Compound & Space group & System & Functional & Remark & Result & expt. \\
\hline
Nb$_4$Al$_3$ & I4/mmm & (001)-plane biaxial strain: -1.5% & r2SCAN & - & average volume per atom 17 Å³ per atom & - \\
Sr$_2$PtCu & P6$_3$/mmc & +3% biaxial strain in (0001), no Poisson relaxation & r2SCAN & - & avg. NN distance r$_{NN}$ 2.899 Å; shortest Pt nearest-neighbour distance 2.595 Å; longest Pt–neighbour distance in the first coordination sphere 2.595 Å & - \\
Cs$_2$BaZn$_2$Te$_4$ & C2/m & - & BEEF-vdW & - & electron effective mass 0.47 m_e & - \\
ZrSe$_3$ & P2$_1$/m & - & GFN1-xTB (tight binding) & - & average volume per atom 22 Å³ per atom & volume 23.89 Å³/atom (diffraction) \\
TiNiCo2 & P4/mmm & at 2.5 GPa & AM05 & - & density of states within about 0.2 eV of the Fermi energy 0.966 states/eV per atom; mean Fermi velocity ⟨v$_F$⟩ 2.331 10⁵ m/s; spin polarization P close to the Fermi level -48.05 %; maximum site-projected spin moment 0.872 μB & - \\
SbBTe & R$\bar{3}$m & - & mBEEF & doubtful: it includes the strain energy of another functional's geometry & ΔH$_f$ 0.5 eV/atom & - \\
RhCu4Al5 & C2/m & - & MS0 & - & density of states within about 0.2 eV of the Fermi energy 0.269 states/eV per atom & - \\
YC2 & C2/m & - & HSE06 & - & ΔH$_f$ -0.3 eV/atom & YC2 (I4/mmm): formation enthalpy -26 kcal/mol, or -0.376 eV/atom (298.15 K) \\